First-principles data

B1 ZnO (-0.5% biaxial strain in the (001) plane) was studied in r2SCAN+D3(BJ)-ATM (remark: without LO-TO splitting), where its highest zone-center phonon frequency equals 264 cm-1. When ZnO (P63mc) is measured, the highest zone-centre phonon is 552 cm⁻¹ (the silent B1 mode, at 10 K, by inelastic neutron scattering, on a single crystal).
Within MACE-MPA-0 (machine-learned potential), HfCr3N4 (Pm-3m) (remark: not the ground state; without LO-TO splitting) is found to have a highest zone-center phonon frequency of 513 cm-1.
Within PBE, 2H-CuGaO2 (P63/mmc) (+1% biaxial strain in the (0001) plane) (remark: without LO-TO splitting) is found to have a highest zone-center phonon frequency of 712 cm-1. In experiments on unstrained CuGaO2 (rhombohedral delafossite, R-3m), the highest zone-centre phonon is 729 cm⁻¹ (Raman spectroscopy).
SrZrN2 (R-3m) (-0.8% biaxial strain in the (0001) plane) was studied in LDA (remark: without LO-TO splitting), where its highest zone-center phonon frequency equals 611 cm-1.
Within LDA, SiGe (Pmna) (-3% biaxial strain in the (001) plane) (remark: without LO-TO splitting) is found to have a highest zone-center phonon frequency of 509 cm-1. In the lab, Si0.5Ge0.5 (diamond-type random alloy, Fd-3m) shows a highest zone-centre phonon of 490 cm⁻¹ (film, 300 K, Raman scattering).
Within MACE-MPA-0 (machine-learned potential), a 2D sheet of GeSb2S4 (remark: without LO-TO splitting) is found to have a highest zone-center phonon frequency of 283 cm-1.
Within PBEsol, Li2MgZrO4 (I-4m2) (+1.6% uniaxial strain along [001]) (remark: without LO-TO splitting) is found to have a highest zone-center phonon frequency of 537 cm-1.
Rb2ThF6 (P-62m) (on the lattice of K2ThF6) was studied in PBEsol (remark: without LO-TO splitting), where its highest zone-center phonon frequency equals 464 cm-1.
Within PET-OMat-S (machine-learned potential), Pt4GeSi (P-6m2) (remark: without LO-TO splitting) is found to have a highest zone-center phonon frequency of 329 cm-1.
1T-PtTe2 (+3% uniaxial strain along [0001]) was studied in r2SCAN+D3(BJ) (remark: without LO-TO splitting), where its highest zone-center phonon frequency equals 171 cm-1.
Nb4As2O (P-6m2) was studied in MACE-MPA-0 (machine-learned potential) (remark: without LO-TO splitting), where its highest zone-center phonon frequency equals 382 cm-1.
Within PBEsol, WMoN2 (P-3m1) (remark: without LO-TO splitting) is found to have a highest zone-center phonon frequency of 633 cm-1.
Al2NP (P-6m2) was studied in rev-vdW-DF2 (remark: without LO-TO splitting), where its highest zone-center phonon frequency equals 711 cm-1.
Mg3SbH3 (Pm-3m) was studied in PBEsol (remark: without LO-TO splitting), where its highest zone-center phonon frequency equals 567 cm-1.
Within GFN1-xTB (tight binding), InGa2P3 (C222) (remark: without LO-TO splitting) is found to have a highest zone-center phonon frequency of 363 cm-1.
Within r2SCAN, MnCo2Ge (Fm-3m) (remark: without LO-TO splitting) is found to have a highest zone-center phonon frequency of 282 cm-1.
Within PBE, H4AsF (P63mc) (remark: doubtful; without LO-TO splitting) is found to have a highest zone-center phonon frequency of 3367 cm-1.
Within PBEsol, NbSiC2 (P63mc) (at 10 GPa) (remark: without LO-TO splitting) is found to have a highest zone-center phonon frequency of 755 cm-1.
Within PBEsol, L10 NiFe (P4/mmm) (-3% biaxial strain in the (001) plane) (remark: without LO-TO splitting) is found to have a highest zone-center phonon frequency of 303 cm-1.
Within PBEsol, CsCl-type LiAg (Pm-3m) (remark: without LO-TO splitting) is found to have a highest zone-center phonon frequency of 340 cm-1.
Within LDA, InScN2 (P3m1) (remark: without LO-TO splitting) is found to have a highest zone-center phonon frequency of 575 cm-1.
Within PBEsol, GaAlAs2 (R3m) (-0.8% biaxial strain in the (0001) plane) (remark: without LO-TO splitting) is found to have a highest zone-center phonon frequency of 373 cm-1.
Within GFN1-xTB (tight binding), Ti4NbN5 (C2/m) (remark: without LO-TO splitting) is found to have a highest zone-center phonon frequency of 477 cm-1.
CdHgTe2 (R3m) was studied in r2SCAN (remark: without LO-TO splitting), where its highest zone-center phonon frequency equals 140 cm-1.
Within PBEsol, CuPdAgIn (F-43m) (remark: without LO-TO splitting) is found to have a highest zone-center phonon frequency of 176 cm-1.
Within SevenNet-l3i5 (machine-learned potential), NaAs (P4/mmm) (remark: without LO-TO splitting) is found to have a highest zone-center phonon frequency of 197 cm-1.
β-GaS (P63/mmc) was studied in LDA (remark: without LO-TO splitting), where its highest zone-center phonon frequency equals 372 cm-1. Experiment gives it a highest zone-centre phonon of 360.6 cm⁻¹ (β, single crystal, 298 K, A1g, highest Raman-active mode, Raman scattering).
Within PBEsol, vacancy-ordered double perovskite Cs2SnCl6 (Fm-3m) (+2% biaxial strain in the (001) plane) (remark: without LO-TO splitting) is found to have a highest zone-center phonon frequency of 285 cm-1. Measurements on unstrained Cs2SnCl6 (vacancy-ordered double perovskite, Fm-3m) find a highest zone-centre phonon of 308 cm⁻¹ (powder, Raman spectroscopy).
LaOI (P4/nmm) was studied in PBEsol (remark: without LO-TO splitting), where its highest zone-center phonon frequency equals 458 cm-1.
galena (PbS) (Fm-3m) was studied in PBE (remark: without LO-TO splitting), where its highest zone-center phonon frequency equals 58 cm-1. When PbS (Fm-3m) is measured, the highest zone-centre phonon is 65 cm⁻¹ (at 300 K).
Within r2SCAN, CaCu2P2 (I4/mmm) (on the lattice of CaPd2P2) (remark: without LO-TO splitting) is found to have a highest zone-center phonon frequency of 347 cm-1.
hexagonal CrSi2 (+2.4% uniaxial strain along [0001], other dimensions held) was studied in PBEsol (remark: without LO-TO splitting), where its highest zone-center phonon frequency equals 461 cm-1. Experiment gives unstrained CrSi2 (P6422) a highest zone-centre phonon of 456 cm⁻¹ (single crystal, 295 K, circularly polarised Raman).